DFT results

With RPBE, we obtain for tetragonal SrAg2Si2 (strontium silver silicide) (I4/mmm, No. 139) ((001)-plane biaxial strain: +3%) a DOS within ~0.2 eV of EF of 0.324 states/eV per atom.
Calculations on orthorhombic intermetallic Co4Ni3Cu (Pmmm, No. 47) (uniaxial strain ε = +1.5% along [010]) with LDA yield a volume per atom of 10.2 Å³ per atom.
With BLYP, we obtain for rhombohedral MgZrH6 (magnesium zirconium hydride) (R-3m, No. 166) (remark: doubtful: the k-mesh, or the interpolation on it, may be too coarse) a DOS within ~0.2 eV of EF of 0.033 states/eV per atom.
With PBE, we obtain for trigonal intermetallic Pt2Al3 (P-3m1, No. 164) (15 GPa) a DOS within ~0.2 eV of EF of 0.163 states/eV per atom.
With PET-OMat-S (machine-learned potential), we obtain for hexagonal MoFeGe (molybdenum iron germanide) (P-62m, No. 189) (remark: not the ground state) a lowest Γ-point phonon frequency excluding acoustic modes (imaginary reported as negative) of 55.72 cm-1.
With WC, we obtain for monoclinic Pb4Mg4S7Se (Cm, No. 8) (biaxially strained by +1% in the (100) plane, cell otherwise fixed) a conduction-band effective mass of 0.57 m0.
With PBE, we obtain for CaNaO2 (P4/mmm) (remark: doubtful) a DOS within ~0.4 eV of EF of 1.070 states/eV per atom.
With r2SCAN, we obtain for PtPd2 (I4/mmm) a DOS within ~0.2 eV of EF of 1.882 states/eV per atom and a Fermi velocity averaged over the Fermi surface of 3.015 10⁵ m/s.
With PBEsol, we obtain for tetragonal KLaZr2O6 (potassium lanthanum zirconium oxide) (P4/mmm, No. 123) (remark: without LO-TO splitting) a highest Γ-point phonon frequency of 756 cm-1.
Calculations on a two-dimensional crystal of MoVS4 (molybdenum vanadium sulfide) (uniaxial strain εyy = +1.6%, y in-plane and ⊥ shortest lattice vector) with PBEsol yield a length of lattice vector a of 3.125 angstrom, a b-axis length of 5.532 angstrom, an avg. NN distance rNN of 2.349 angstrom, a vertical distance between the top and bottom atoms of 3.035 angstrom, a smallest first-neighbour distance of molybdenum of 2.384 angstrom and a maximum first-shell Mo–neighbour separation r_max of 2.391 angstrom.
Calculations on rhombohedral RuBi2FeO6 (ruthenium bismuth iron oxide) (R3, No. 146) with PBE yield a DOS within ~0.2 eV of EF of 0.614 states/eV per atom, a DOS spin polarization near EF of 36.54 % and a largest local spin magnetic moment μ_spin of 3.437 Bohr magnetons.
With PBEsol, we obtain for TaTi2NiSi4 (Pm) (remark: doubtful: the average over energy may be far from the value at the Fermi level itself, and can even change the other way) a DOS within ~0.2 eV of EF of 0.510 states/eV per atom.
Calculations on half-Heusler TaFeSb (F-43m) with PBE yield a single-crystal elastic constant C44 of 75.06 GPa, a Poisson's ratio νH in the Hill approximation of 0.284, a polycrystalline longitudinal sound velocity of 5.106 km s⁻¹, a transverse acoustic velocity vT in polycrystalline form of 2.803 km s⁻¹ and an elastic Debye temperature θD of 357.8 K.
Calculations on MgCuPBr (P4/mmm) with LDA yield a volume per atom of 17.7 Å³ per atom.
With PBE, we obtain for α-Sc an unscreened plasma energy averaged over polarisation directions of 3.764 eV, a Drude ħω_p (ab-plane component) of 3.077 eV, a Drude plasma energy ħω_p along the c axis of 4.854 eV, a mean ρ0 × λ over crystal directions of 9.026 10⁻¹⁶ Ω m², a basal-plane ρλ of 14.19 10⁻¹⁶ Ω m² and a ρλ product along [001] of 5.226 10⁻¹⁶ Ω m².
With PBE+D3(BJ), we obtain for monoclinic ordered TiI1.5Br1.5 (Pm, No. 6) (in the unit cell of Zr2I3Br3) an avg. NN distance rNN of 2.655 angstrom and a ⟨dNN⟩ (Ti site, 8-fold coordination) of 2.807 angstrom.
When SnO2 (P42/mnm) is measured, the volume is 11.97 Å³/atom (diffraction). With PBE, we obtain for α-PbO2-type SnO2 (Pbcn) a volume per atom of 12.7 Å³ per atom.
With PBEsol, we obtain for SnSi7 (P3m1) (+2% biaxial strain in the (0001) plane) a length of lattice vector a of 3.994 angstrom, a length of lattice vector c of 12.91 angstrom, a theoretical density of 2.935 g cm⁻³, an avg. NN distance rNN of 2.395 angstrom, a smallest first-neighbour distance of tin of 2.523 angstrom and a maximum first-shell Sn–neighbour separation r_max of 2.595 angstrom.
With mBJ, we obtain for Mg2ZnO3 (P-6m2) (+1% biaxial strain in the (0001) plane, other dimensions held) a theoretical lowest direct bandgap of 4.190 eV.
With SevenNet-l3i5 (machine-learned potential), we obtain for tetragonal ordered Si0.25Ge0.75 (P-4m2, No. 115) ((001)-plane biaxial strain: +1.2%) a volume per atom of 23.1 Å³ per atom.
Calculations on monoclinic ordered Cd0.5Zn0.5S (Cm, No. 8) with Stillinger-Weber (force field) yield a volume per atom of 22.2 Å³ per atom.
With PBEsol, we obtain for rhombohedral Zn2HfSiO6 (R3, No. 146) an enthalpy of formation of -2.42 eV atom⁻¹.
With PBEsol, we obtain for Mo3Ge2Si4 (Fmm2) a volume per atom of 13.8 Å³ per atom.
Calculations on monoclinic MgCd2ZnO4 (magnesium cadmium zinc oxide) (Pm, No. 6) ((001)-plane biaxial strain: +2.4%) with MACE-MPA-0 (machine-learned potential) yield a volume per atom of 14.7 Å³ per atom.